DFT results

| Compound | Space group | System | Method | Remark | Result | experimental value |
|---|---|---|---|---|---|---|
| Nb5Si3 | Fmmm | Mn substituting for Nb (4-fold site), 1 in 20 | PBEsol | - | lattice parameter a 9.175 Å; b-axis length 9.183 Å; cell length c 11.86 Å; ⟨d_NN⟩ (dopant site, 4-fold coordination) 2.454 Å; relative change in mean atomic volume -1.306 % | - |
| TiV2Mn | Immm | neutral antisite titanium on the vanadium sublattice, 36-atom simulation cell | LDA | - | electronic DOS in a window of about ±0.4 eV centered on the Fermi energy 1.052 states/eV per atom | - |
| ZrCuGe | Pnma | - | PBEsol | - | electronic DOS in a window of about ±0.4 eV centered on the Fermi energy 0.437 states/eV per atom | - |
| BaLa5Sb6 | C2/m | - | PBEsol | - | electronic DOS in a window of about ±0.4 eV centered on the Fermi energy 0.509 states/eV per atom | - |
| MgY2HfO6 | P21/c | substitutional fluorine impurity at the oxygen site (site 3 of 3), 1 of 24 replaced | HSE06 | - | calculated maximum bandgap in the neighbourhood of the Fermi energy 5.095 eV; calculated energy separation between the highest filled and lowest empty states 1.442 eV; total spin magnetic moment of the cell 1 μB; maximum spin magnetic moment on a single atom 0.212 μB | - |
| Nb5As4 | I4/m | - | r²SCAN | - | lattice parameter a 9.895 Å; cell length c 3.469 Å | - |
| NbPt5Pd2 | I4/mmm | - | r²SCAN | - | electronic DOS in a window of about ±0.4 eV centered on the Fermi energy 0.819 states/eV per atom | - |
| MgHfO3 | R-3 | (10-11) surface, thickness t = 8.7 Å | PBEsol | - | surface energy 1.6 J m-2 | - |
| ordered Zr0.4Ti0.6C | R-3m | neutral oxygen at an interstitial site, 40-atom simulation cell | HSE06 | - | electronic DOS in a window of about ±0.4 eV centered on the Fermi energy 0.112 states/eV per atom | - |
| LaYRh2Ge4 | C2/m | neutral missing rhodium atom, 32-atom simulation cell | HSE06 | - | electronic DOS in a window of about ±0.4 eV centered on the Fermi energy 0.309 states/eV per atom | - |
| Sc3NiZn2 | Cmmm | - | optB88-vdW | - | volume per atom 17 Å³/atom | - |
| GaSi2P | I-42d | - | r²SCAN | - | bulk modulus K 86 GPa | - |
| Rb2TeO2F4 | - | (110) film, about 10 Å thick ({10-10} on the underlying hexagonal axes), with Cs for the outermost Rb | TASK | - | ionization potential 5.6 eV | - |
| Tl2GeF6 | Fm-3m | Cl substituting for F, 1 in 24 | evGW@r2SCAN | - | calculated maximum bandgap in the neighbourhood of the Fermi energy 7.981 eV; calculated energy separation between the highest filled and lowest empty states 7.981 eV | - |
| FeCo2Pt | I-4m2 | (100) surface, 5.4 Å film | r²SCAN | - | surface energy 2.3 J m-2 | - |
| CdGeP2 chalcopyrite | - | substitutional vanadium impurity at the cadmium site, V doping level: 10% | HSE06 | doubtful | calculated maximum bandgap in the neighbourhood of the Fermi energy 1.131 eV | undoped CdGeP2 (I-42d): band gap 1.72 eV |
| orthorhombic inverse perovskite Sr3SiO | - | (1 0 0) surface, thickness t = 7.1 Å | PBEsol | - | surface energy 0.6 J m-2 | - |
| ordered Mg0.5Zn0.5Se | Cm | - | HSE06 | - | hole eff. mass (directional harmonic avg.) 0.405 m_0 | - |
| CuCo2O4 spinel | - | neutral fluorine at an interstitial site, pure-element reservoirs, 28-atom supercell | PBEsol | - | energy of formation 0.4 eV | - |
| Cu3AgIn4Te8 | Cm | - | r²SCAN | - | avg. distance from Ag to its 4 NNs 2.770 Å; avg. distance from Cu to its 4 NNs 2.597 Å | - |
| SiSe2 | P21/c | substitutional antimony impurity at the selenium site (site 2 of 4), 1 of 16 replaced | LDA | - | total spin magnetic moment of the cell 1 μB; maximum spin magnetic moment on a single atom 0.775 μB | - |
| V3WRu2 | Cmmm | (0 1 0) surface, thickness t = 6.4 Å | LDA | - | electronic DOS in a window of about ±0.2 eV centered on the Fermi energy 1.219 states/eV per atom | - |
| Ti2WCo3Ge3 | Amm2 | (0 1 0) surface, thickness t = 20.9 Å | HSEsol | - | magnetization M 0.4 μB per atom | - |
| Mg4MnPd5 | P4/mmm | - | HSE12s | not the ground state; doubtful | electronic DOS in a window of about ±0.2 eV centered on the Fermi energy 0.306 states/eV per atom | - |
| CsMnVCl6 | P312 | (11-20) surface, 6.3 Å film | HSE06 | - | electron affinity (EA) 4.4 eV | - |
| Ba2IrO4 | I4/mmm | substitutional lutetium impurity at the barium site, 1 of 10 replaced | vdW-DF2 | doubtful: it includes the strain energy of another functional's geometry | substitution energy E_sub -0.6 eV | - |
| InAl4As2Sb3 | Cm | - | PBEsol | without LO-TO splitting | highest phonon wavenumber at q = 0 (without LO–TO splitting) 340 1/cm | - |
| SnGe6 | R-3m | - | AM05 | - | electronic DOS in a window of about ±0.4 eV centered on the Fermi energy 0.064 states/eV per atom | - |
| TiVSn2S8 | C2/m | neutral titanium self-interstitial, pure-element reservoirs, 24-atom supercell | r²SCAN | - | energy of formation -3.6 eV | - |
| Rh4PdAl5 | P4/mmm | - | r2SCAN-L | - | electronic DOS in a window of about ±0.4 eV centered on the Fermi energy 0.309 states/eV per atom | - |
| In3PSb2 | Cm | (0 1 0) surface, thickness t = 20.1 Å | PBEsol | - | surface energy 0.5 J m-2 | - |
| CmPt2 | Fd-3m | neutral substitutional platinum impurity at the Cm site, 24-atom simulation cell | HSE06 | - | electronic DOS in a window of about ±0.4 eV centered on the Fermi energy 0.433 states/eV per atom; spin polarization near E_F -1.78 %; total spin magnetic moment of the cell 49.11 μB; maximum spin magnetic moment on a single atom 6.906 μB | - |